DFT results

PBE+D3(BJ) predicts that Mg2Br3Cl (space group No. 8) has a B_0 of 20 GPa.
r²SCAN predicts that a neutral Cu interstitial in SiO2 (space group Pna21) (24-atom cell, Si-rich) (remark: doubtful: it includes the strain energy of another functional's geometry) has a formation energy of 3.94 eV.
PBEsol gives a Cr dopant on a Fe site in Fe2Co4InAl (space group No. 166) (doped with 25% chromium) (remark: doubtful: the average over energy may be far from the value at the Fermi level itself, and can even change the other way) a DOS within ~0.4 eV of E_F of 0.621 states/eV per atom and a degree of spin polarisation around E_F of 20.24 %.
PBE gives Ga5As4Sb (space group Cm) (remark: doubtful: it includes the strain energy of another functional's geometry) a formation enthalpy of -0.29 eV atom⁻¹.
HSE06@PBE gives the (100) surface of MgZnO2 (space group Pmn21) (6.5 Å film) a calculated direct band gap of 3.996 eV. Measurements on MgZnO2 (alloy, P63mc) find a band gap of 4.5 eV (film).
vdW-DF-cx predicts that the (100) surface of TaPO5 (space group P4/nmm) (16.2 Å film) (remark: doubtful: it includes the strain energy of another functional's geometry) has a surface formation energy of 1.55 J/m2.
PBE gives In2GaN3 (space group No. 156) a calculated energy gap between occupied and unoccupied states of 0.162 eV.
SevenNet-l3i5 (machine-learned potential) gives the (11-20) surface of HfSe (space group P-6m2) (3.5 Å film) a surface formation energy of 1.11 J/m2.
vdW-DF-C09 predicts that Ti2WNbSi4 (space group No. 25) has a volume of 14.9 Å³/atom.
PBE+D4 predicts that a neutral missing Al atom (site 3 of 3) in alumina (space group No. 148) (calculated in a cell of 40 atoms) has a net μ_spin per cell of 3 μ_B and a largest on-site spin moment of 0.650 μ_B.
PBE gives a (100) slab of NiPdGe2 (space group No. 31) (d_slab = 7.1 Å) a workfunction of 4.47 eV.
PBEsol predicts that the (10-10) surface of wurtzite CdSe (space group P63mc) (14.9 Å film) has a VBM depth below vacuum of 5.67 eV. Measurements on CdSe (wurtzite, P63mc) find an ionisation energy of 6.5 eV.
AM05 gives a (11-20) slab of CdHgTe2 (space group No. 156) (d_slab = 9.2 Å) an EA of 3.68 eV.
r²SCAN predicts that a slab cut parallel to the (010) plane of Fe2Co (approx. thickness: 8 Å, orientation: {110} (parent cubic basis), substitution: Ru for outermost Fe) has a DOS within ~0.2 eV of E_F of 0.911 states/eV per atom, a degree of spin polarisation around E_F of -15.98 % and a largest on-site spin moment of 2.807 μ_B.
PBE predicts that CoNi2Fe (space group No. 123) has an enthalpy of mixing ΔH_mix from the Pm-3m end members Ni3Fe and Co3Fe of -10.84 meV/atom, a Poisson's ratio (Hill) of 0.284, a polycrystalline P-wave velocity of 6.161 km/s, a transverse elastic wave velocity in the polycrystal of 3.385 km/s and a Debye temperature from elastic wave velocities of 503.7 K.
PBEsol gives an Ir dopant on a Ru site in TaRu2Al (space group No. 123) (1-in-16 replacement) a DOS within ~0.4 eV of E_F of 0.316 states/eV per atom.
LDA predicts that the (010) surface of Cd5Se2Te3 (space group Cm) (9.1 Å film) has an EA of 4.34 eV.
PBEsol predicts that the (11-20) surface of L11 NiCu (space group R-3m) (7.4 Å film) has a surface formation energy of 2.37 J/m2.
PBE predicts that the (100) surface of MnFeNi2 (space group I-4m2) (3.6 Å film) has a DOS within ~0.2 eV of E_F of 1.068 states/eV per atom and a largest on-site spin moment of 3.893 μ_B.
MACE-MPA-0+D3(BJ) (machine-learned potential) predicts that a neutral missing N atom in germanium nitride (space group No. 220) (28-atom supercell, N-rich conditions) has a formation energy of 1.95 eV.
LDA gives a (110) slab of MgHgS2 (space group No. 123) (d_slab = 10.9 Å) (remark: doubtful: it includes the strain energy of another functional's geometry) a surface formation energy of 0.56 J/m2.
rev-vdW-DF2 predicts that I substituting for Te (site 6 of 7) in GeBi3SbTe7 (space group P3m1) (1 in 21) has an a-axis lattice constant of 4.407 Å, a unit-cell parameter c of 23.61 Å, an average bond length at the dopant site (3 nearest neighbors) of 3.260 Å and a relative change in volume per atom of 1.042 %.
PBEsol gives a (11-20) slab of magnesium germanium nitride (space group No. 160) (d_slab = 9.6 Å) an EA of 4.15 eV.
HSE06 gives CdHgSe2 (space group No. 156) a calculated largest energy gap near the Fermi level of 0.590 eV and a calculated energy gap between occupied and unoccupied states of 0.590 eV.
WC gives a (0001) slab of InCu3O2 (space group No. 166) (d_slab = 6.5 Å) (remark: doubtful: it includes the strain energy of another functional's geometry) a surface formation energy of 0.22 J/m2.
PBE predicts that a (100) slab of Zr2PbSi (space group No. 31) (d_slab = 8.0 Å) has a workfunction of 3.79 eV.
PBE gives NaBiZrTiO6 (space group No. 8) a transverse elastic wave velocity in the polycrystal of 2.260 km/s and a Debye temperature from elastic wave velocities of 294.0 K.
PBEsol predicts that the (001) surface of LuN (space group Fm-3m) (7.0 Å film) has a nearest-neighbor distance averaged over all atoms of 2.281 Å, a film thickness t from the outermost nuclear positions of 4.575 Å and a shortest interatomic contact of 2.274 Å.
LDA gives a (111) slab of cuprite-type silver oxide (d_slab = 11.1 Å) (remark: doubtful: it includes the strain energy of another functional's geometry) a surface formation energy of 0.76 J/m2.
WC gives a (11-20) slab of thallium indium disulfide-II (d_slab = 5.8 Å) an EA of 3.95 eV.
MACE-MPA-0 (machine-learned potential) predicts that RuNiCu3 (space group No. 107) has a G_VRH of 61.55 GPa, a Young's modulus (Voigt–Reuss–Hill average) of 164.1 GPa, a C11 of 251.2 GPa, a C12 of 113.4 GPa, a C13 of 140.3 GPa and a C33 of 193.4 GPa.
MACE-MPA-0 (machine-learned potential) gives a neutral missing Ge atom (next to 1 C) in Si6Ge3CSn2 (space group No. 1) (relative to the pure elements, supercell of 36 atoms) a formation energy of 0.77 eV.